In the lab, unstrained TaNO (P21/c) shows a smallest direct gap of 2.67 eV (powder, optical). We ran GGA-PBEsol on β-TaNO [P21/c] (-1% isotropic strain within the (001) plane) and found that its theoretical lowest direct band-gap energy E_dir is 2.133 eV.